Calculated properties

With GW (G₀W₀@PBE), we obtain for MgGeN2 (P3m1) (at 8 GPa) a theoretical lowest direct band-gap energy E_dir of 1.717 eV. In experiments on MgGeN2 (Pna21), the band gap is 4.28 eV (film, optical transmittance).